Formula, Symmetry, Case, Method, Remark, Result, expt.
VCrW, "I4mm, no. 107", -, PBEsol, -, bulk modulus 267 GPa, -
CdSnSSe, "P6̄m2, no. 187", -, PBEsol, -, shear modulus (Hill average) 18.74 GPa; Young's modulus (Hill average) 51.31 GPa; elastic constant C11 85.25 GPa; elastic constant C12 48.99 GPa; elastic constant C13 50.94 GPa; elastic constant C33 124.9 GPa, -
BeCdO2, I-42d, at 1.5 GPa, r2SCAN, -, lowest optical phonon at the zone centre (negative if imaginary) 124.9 cm⁻¹; mean lattice thermal conductivity at 300 K 8.944 W/(m K); lattice thermal conductivity across the c axis at 300 K 9.238 W/(m K); lattice thermal conductivity along the c axis at 300 K 8.354 W/(m K); mean lattice thermal conductivity at 300 K with a single isotope of each element 9.159 W/(m K), -
HgZn₄SeTe₄, "Cm, no. 8", -, r2SCAN, -, volume 28.5 Å³/atom, -
BaAg₂F₈, "I422, no. 97", -, r2SCAN, -, mean electronic relative permittivity 2.481; long-wavelength refractive index (mean over directions) 1.575, -
magnesium monosulfide (MgS), "F4̄3m, no. 216", -, r2SCAN+D3(BJ), -, volume 22.4 Å³/atom, MgS (Fm-3m): volume = 17.61 Å³/atom (diffraction)
Cd₃HgSn₄S₄, "Cm, no. 8", -1% uniaxial strain along [001], HSE06, -, volume 25.7 Å³/atom, -
Tl2S, P-3m1, -, PET-MAD-S 1.6 (machine-learned potential), -, highest zone-centre vibration of the computed cell 202.5 cm⁻¹, -
KNa2TlCl4, P2/m, -, PET-OMat-S+D3(BJ) (machine-learned potential), -, volume 26.5 Å³/atom, -
SrCaAuSb, F-43m, -, r2SCAN+D3(BJ), -, calculated smallest direct gap 0.798 eV, -
TiAuGa, "F4̄3m, no. 216", -, LDA, -, shear modulus (Hill average) 52.77 GPa; Young's modulus (Hill average) 141.2 GPa; elastic constant C11 188.0 GPa; elastic constant C12 123.8 GPa; elastic constant C44 73.64 GPa, -
BeZnCd₂SeTe₃, "Amm2, no. 38", -, PBEsol, -, mean electron effective mass 0.10 m_e, -
Rb₄SSe, "P4/mmm, no. 123", -, r2SCAN, -, formation energy -1.25 eV/atom, -
LuAlCO, R-3m, -, SevenNet-l3i5+D3(BJ) (machine-learned potential), -, bulk modulus 183 GPa, -
Y₂CoNiB₂N₂, "P4̄m2, no. 115", -, PBEsol, without LO-TO splitting, highest zone-center phonon frequency 984 cm-1, -
fcc iridium, -, -2.25% uniaxial strain along [111], LDA, -, volume 13.8 Å³/atom, unstrained Ir (Fm-3m): volume = 14.15 Å³/atom (diffraction)
TiNbO₄, "I4̄m2, no. 119", -2% uniaxial strain along [001], PBEsol, -, calculated band gap 0.00 eV, -
Cu₂InAlS₄, "I4̄2m, no. 121", -, HSE06, -, volume 20.0 Å³/atom, -
In₂Sn, "P6₃/mmc, no. 194", -, PBEsol, without LO-TO splitting, highest zone-center phonon frequency 123 cm-1, -
Zr₂AlN, "R3̄m, no. 166", -, PET-OMAD-S (machine-learned potential), without LO-TO splitting, highest zone-center phonon frequency 537 cm-1, -
Ti₅MoCo₄, "P4/mmm, no. 123", -0.75% biaxial strain in the (110) plane, vdW-DF-cx, -, density of states within about 0.2 eV of the Fermi level 1.015 states/eV per atom, -
Ba₄SbTe₂I, "I4/mmm, no. 139", -, SevenNet-l3i5 (machine-learned potential), -, shear modulus (Hill average) 7.84 GPa; Young's modulus (Hill average) 21.24 GPa; elastic constant C11 56.17 GPa; elastic constant C12 10.17 GPa; elastic constant C13 10.23 GPa; elastic constant C33 46.77 GPa, -
GaSiO₃, "P3̄1m, no. 162", +1.5% shear strain between [0001] and [11-20], PBEsol, -, lowest optical phonon at the zone centre (negative if imaginary) 182.3 cm⁻¹; mean electronic relative permittivity 3.554; long-wavelength refractive index (mean over directions) 1.885, -
AuSbSe₂, "R3̄m, no. 166", on the lattice of InSbSe2, PBEsol, -, density of states within about 0.2 eV of the Fermi level 0.346 states/eV per atom; mean Fermi velocity 7.007 10⁵ m/s, -
GaAlB2P4, Cm, -, r2SCAN, -, calculated smallest direct gap 1.203 eV, -
HfAgGa₂, "P4/mmm, no. 123", -, LDA, -, formation energy -0.37 eV/atom, -
CsRbCa₂P₂, "P4mm, no. 99", -, LDA, -, hole mass (harmonic mean over directions) 0.711 m_e, -
Ti₂CuGe, "P4/mmm, no. 123", -0.5% biaxial strain in the (001) plane, PBEsol, -, "density of states within about 0.2 eV of the Fermi level 0.989 states/eV per atom; mean Fermi velocity 2.700 10⁵ m/s; energy relative to the unstrained cell 0.282 meV/atom; mean in-plane stress, positive in tension -0.636 GPa", -
Au₃VTe₄, "P4̄3m, no. 215", -, HISS, -, mean electron effective mass 1.08 m_e, -
Fe2Co3Si, P-3m1, -, r2SCAN, -, lowest optical phonon at the zone centre (negative if imaginary) 207.9 cm⁻¹, -
Cd₃GeN, "Pm3̄m, no. 221", -, r2SCAN, -, formation energy 0.51 eV/atom, -
K₂GeMoN₄, "I4̄, no. 82", -, PBEsol, -, formation energy -0.40 eV/atom, -